Computed values

TaRe3S4Te4 (R3m) by DFT (PBE) → density of states within about 0.4 eV of the Fermi level 0.409 states/eV per atom
rock-salt PbTe by r2SCAN+rVV10 → shear modulus (Hill average) 26.63 GPa, Young's modulus (Hill average) 66.68 GPa, elastic constant C11 123.6 GPa, elastic constant C12 5.48 GPa, elastic constant C44 14.59 GPa [measured: shear modulus = 22 GPa (cubic, polycrystal, 293 K, isotropic average from single-crystal data), Young's modulus = 54.1 GPa (300 K, from measured sound speeds, ultrasonic pulse-echo), C11 = 107.2 GPa (302 K, ultrasonic pulse-echo), C12 = 7.64 GPa (altaite, 298 K), C44 = 13 GPa (302 K, ultrasonic pulse-echo)]
GeSiO4 (Cmmm), using the SnSiO4 cell parameters by HSE03 → calculated band gap 2.69 eV
clinopyroxene CaMgSi2O6 by HSE06@PBE → calculated smallest direct gap 7.253 eV
Sr2NbSnO6 (C2/m) by DFT (PBE) → mean distance from the Nb site to its 6 nearest neighbours 2.014 Å
GeBrI (P3m1), using the SnBrI cell parameters by PBE0@PBE → calculated smallest direct gap 3.748 eV
NiO (P4_2/mmc), +1% [100] uniaxial strain by hybrid DFT (HSE06) → calculated band gap 2.29 eV [measured: unstrained NiO (Fm-3m): optical gap = 3.8 eV (at an unstated temperature, by optical reflectance)]
Li5Cl4Br (I4/mmm) by DFT (PBEsol) → lowest optical phonon at the zone centre (negative if imaginary) 64.13 cm⁻¹
AgCuCr2O4 (C2/m), under +4.5% shear between [100] and [010] by PBE+rVV10L+U → magnetic moment 0.75 μB/atom
B2 CsCl by r2SCAN+D3(BJ) → shear modulus (Hill average) 12.52 GPa, Young's modulus (Hill average) 31.13 GPa, elastic constant C11 39.41 GPa, elastic constant C12 10.54 GPa, elastic constant C44 11.39 GPa [measured: shear modulus = 10 GPa, Young's modulus = 25 GPa (cubic, 293 K, polycrystal average from single-crystal data), C11 = 36.4 GPa (cesium chloride), C12 = 8.82 GPa (CsCl type, single crystal, 298 K), C44 = 8.04 GPa (CsCl type, single crystal, 298 K)]
rock-salt SiC (Fm-3m) by DFT (PBEsol) → density of states within about 0.2 eV of the Fermi level 0.154 states/eV per atom, mean Fermi velocity 5.154 10⁵ m/s, energy relative to the R3m structure 657.9 meV/atom
Ca2TiSnO6 (P4/mmm) by MACE-MPA-0 (machine-learned potential) → bulk modulus 169 GPa
BaCdSb2 (I4/mmm), under biaxial strain of -3% in the (001) plane by DFT (PBEsol) → strain normal to the (001) plane 2.944 %
InGa2Al2N5 (R3m), +3% uniaxial strain along [1-100] by mBJ → hole mass (harmonic mean over directions) 0.828 m_e
Ba2LaRuO6 (P-1), -1% [100] uniaxial strain by DFT (PBEsol) → longest distance from Ru to its first shell of neighbours 1.957 Å, mean transverse strain 0.384 %
Al6N5P (Cm), under biaxial strain of -1% in the (001) plane by DFT (PBE) → lattice constant a 11.87 Å, lattice constant b 3.208 Å, lattice constant c 7.739 Å, density 3.061 g/cm³, mean distance to the nearest neighbour 1.935 Å, shortest distance from P to its first shell of neighbours 2.186 Å
Cs2SiS4 (C2/m) by DFT (PBEsol) → formation energy -1.04 eV/atom
TaNbO4 (Pmmm) by DFT (PBEsol) → formation energy -2.67 eV/atom
InAlN2 (P3m1), under biaxial strain of +2% in the (11-20) plane by DFT (PBEsol) → volume 13.2 Å³/atom
Ni2InSb (Fm-3m), at 6 GPa by DFT (PBE) → volume 15.7 Å³/atom
Cd2SeTe (P3m1) by PBE+D3(BJ) (remark: doubtful: it includes the strain energy of another functional's geometry) → energy relative to the P-3m1 structure -64.28 meV/atom
ReWS2Se2 (P-6m2) by rev-vdW-DF2 → density of states at the Fermi level 0.406 states/eV per atom
Fe2PtPd (Cmmm), at 4 gigapascals by EAM (force field) → volume 12.7 Å³/atom
Zn3InAlO6 (R3m), +2% biaxial strain in the (0001) plane by DFT-LDA → volume 11.4 Å³/atom
Zr4ZnPbC2 (P-6m2) by DFT (PBEsol) (remark: doubtful: it includes the strain energy of another functional's geometry) → formation energy -0.66 eV/atom
YAlO3 (Cc) by r2SCAN+rVV10 → calculated band gap 4.08 eV
MgZnTe2 (R3m), at 0.5 gigapascals by HSE06@PBE → calculated smallest direct gap 2.240 eV
Pb3ZrTi2O9 (P4/mmm) by DFT (r2SCAN) → electron effective mass 0.79 m_e
Sn3S2Se4 (P-3m1), P-3m1 order with 33% unlike pairs by PBE+D3(BJ) → energy relative to the P3m1 order 0.358 meV/atom
BaSrBi (Imm2), -1.2% biaxial strain in the (100) plane by AM05 → volume 40.4 Å³/atom
TiSn2Si3O12 (P2), +2% equibiaxial strain in (100), other strain components zero by rigid-ion Morse (force field) → energy relative to the unstrained cell 1.763 meV/atom, mean in-plane stress, positive in tension 0.847 GPa
Pd3Bi2AlCl2 (I-4m2) by PBE+D3(BJ) → formation energy -0.48 eV/atom